Simulation summary

r²SCAN gives trigonal VSiC2 in P3m1 an enthalpy of formation of -0.1 eV per atom. GGA-PBEsol gives Hg3Mg5S7Se in P3m1 (remark: without LO-TO splitting) a highest optical phonon frequency at Γ of 388 cm^-1. HSE06 gives open-framework silicon (Si24) (+0.8% axial strain in the [001] direction) a distance from silicon to the furthest atom in its first coordination sphere of 2.379 Å and a mean ε_trans of -0.142 %. LAK gives tetragonal In5Ni2Zr in I4/mmm (+1% (001) biaxial strain) a mean density of states in a window of roughly ±0.2 eV centred on E_F of 0.365 states/eV per atom. optB86b-vdW predicts that cubic trivanadium silicide (+0.75% axial strain in the [111] direction) has a theoretical energy band gap of 0.0 eV. Experimentally, unstrained V3Si (Pm-3n) has a band gap of 0 eV (a metal, no gap). GGA-PBEsol gives trigonal ReTi2Se2Te4 in P3m1 (remark: doubtful: it includes the strain energy of another functional's geometry) an enthalpy of formation of -0.5 eV per atom. r²SCAN predicts that Pt3Tl7 in Im-3m (on the lattice of Pt3In7) (remark: doubtful) has a mean density of states in a window of roughly ±0.4 eV centred on E_F of 0.281 states/eV per atom. r²SCAN gives monoclinic Ag2AsPO6 in C2/m an enthalpy of formation of -1.4 eV per atom. rVV10 gives monoclinic Ge6H22N2O6P2 in P2_1/c a V/N of 13 A^3/atom. Stillinger-Weber (force field) predicts that monoclinic Hg6S2Se3Te in Pm has a bulk modulus of 54 GPa. r²SCAN predicts that rhombohedral LiK4RbAs2 in R-3m has a V/N of 33 A^3/atom. HLE17 gives cubic SnNi4SiO8 in F-43m (moments aligned in the same direction) a magnetic moment of 0.6 μ_B/atom. r²SCAN gives trigonal TiNi in P31m (ε = +2% along [0001], all other strain components zero) a magnetic moment of 0.2 μ_B/atom. r²SCAN gives monoclinic Sn3InPd2Ca2 in Cm a mean density of states in a window of roughly ±0.2 eV centred on E_F of 0.357 states/eV per atom. r2SCAN+D3(BJ)+SOC gives monoclinic C6H3F3 in C2/c a V/N of 11 A^3/atom. As measured, it has a volume of 11.65 Å³/atom (233 K, diffraction). MACE-MPA-0 (machine-learned potential) predicts that tetragonal CuBa2O2Cl2 in I4/mmm has a lowest zone-center optical phonon frequency (negative if imaginary) of 65.44 cm^-1.